Simulation summary

| compound | space group | system | method | remark | result | lab value |
|---|---|---|---|---|---|---|
| Cu3AuPd2 | P4/mmm | - | DFT (LDA) | - | lowest ω_opt(Γ) (< 0 if imaginary) 97.47 cm-1 | - |
| SnTaSe2 | P-6m2 | - | r2SCAN+SOC | - | D(E) averaged from about 0.4 eV below to about 0.4 eV above E_F 0.401 states/eV per atom | - |
| CdBe3Te4 | P-43m | - | GFN1-xTB (tight binding) | without LO-TO splitting | highest phonon wavenumber at q = 0 (without LO–TO splitting) 613 cm-1 | - |
| LiBaGaBi2 | I-4m2 | - | r2SCAN+D3(BJ) | - | D(E) averaged from about 0.2 eV below to about 0.2 eV above E_F 0.088 states/eV per atom | - |
| K2Cs2OCl2 | I4/mmm | - | SevenNet-l3i5 (machine-learned potential) | - | Hill shear modulus 9.45 GPa; E_Hill 24.06 GPa; elastic constant C11 32.83 GPa; elastic constant C12 12.02 GPa; elastic constant C13 9.41 GPa; elastic constant C33 31.51 GPa | - |
| GaPdAg | P-6m2 | at the lattice parameters of MgPdGa | DFT-PBEsol | without LO-TO splitting | highest phonon wavenumber at q = 0 (without LO–TO splitting) 201 cm-1 | - |
| Ag2Cd2CaBa | P-3m1 | - | mBEEF | - | D(E) averaged from about 0.2 eV below to about 0.2 eV above E_F 0.625 states/eV per atom | - |
| HgNa2S2 | I4/mmm | - | SCAN | doubtful | m_h* (harmonic average over directions) 1.203 m₀ | - |
| TlAgSe2 | R-3m | - | PET-MAD-S 1.6 (machine-learned potential) | - | cell volume per atom 23.4 Å^3/atom | TlAgSe2 (P-31m): volume 28.01 Å³/atom (diffraction) |
| AlInSe2 | Cc | - | PET-OMAD-S (machine-learned potential) | - | formation enthalpy -0.59 eV atom⁻¹ | - |
| ZnFe2Y | R3m | - | HISS | doubtful: it relaxed to a cell whose proportions differ from the given one's by over 8% | total magnetic moment per atom 1.26 μB per atom | - |
| AlAgS2 | R-3m | - | DFT-r2SCAN | - | formation enthalpy -0.87 eV atom⁻¹ | - |